Computed values

DFT-r2SCAN gives rock salt LaO (100) (space group Fm-3m) (remark: on (100), N next to La, H to O) a r2SCAN energy of NH3 fragments coadsorbed on neighboring sites of 0.11 eV.
DFT-r2SCAN predicts that Th7Co4Ge2Si7 (space group Cmmm) has a density ρ of 8.51 g/cm³, an energy relative to the most stable decomposition products of 54 meV per atom, a cohesive energy (E_coh) of 5.77 eV atom⁻¹ and a density of states at the Fermi energy of 0.35 per eV per atom.
r2SCAN+rVV10 gives PdPt3Sn4S4 (space group P1) a volume of 19.3 A^3/atom.
r2SCAN+D4 gives LiBiSI2 (0001) (space group P3m1) a surface energy γ of 0.17 J/m².
DFT-PBEsol predicts that Y4Hf6Ga2N5 (space group C2/m) has a bulk modulus B of 143 GPa.
DFT-r2SCAN gives Lu2HfS5 (space group Cmcm) a bulk modulus B of 64 GPa.
DFT-r2SCAN predicts that the (010) surface of VP2O7 (space group Fdd2) has a surface energy γ of 0.76 J/m².
the RPA on formation and cohesion (on r2SCAN's orbitals) predicts that MnV2S3 (space group Immm) (remark: from α-Mn) has a RPA-calculated E_form of -1.02 eV atom⁻¹.
DFT-r2SCAN gives Sc6Pd7Al16 (space group R3m) a volume of 16.6 A^3/atom.
DFT-r2SCAN predicts that V2AlC MAX phase has a bulk modulus B of 186 GPa. In experiments on it, the bulk modulus is 152 GPa (sound velocities).
r2SCAN+rVV10 gives Mg3CTe (110) (space group Pm-3m) a surface energy γ of 1.15 J/m².
DFT-r2SCAN predicts that Zr3InN (space group Pm-3m) has a heat of formation of -0.96 eV atom⁻¹.
DFT-r2SCAN gives wollastonite (CaSiO3) (space group P-1) a volume of 13.2 A^3/atom. Experimentally, it has a volume of 12.18 Å³/atom (diffraction).
DFT-r2SCAN gives CaMg6Cu6 (space group Immm) a heat of formation of -0.08 eV atom⁻¹.
DFT-HSE06 predicts that a neutral O vacancy in BeAl2O4 (space group Pnma) (O-rich) has a formation energy E_f of 7.16 eV.
HSE06, as a correction to r2SCAN+rVV10 predicts that the (11-20) surface of BaIn2SiSe2S4 (space group P31) (against: water) has a HSE06 ionization potential of 6.34 eV and an E_vac − EC (HSE06) of 3.32 eV.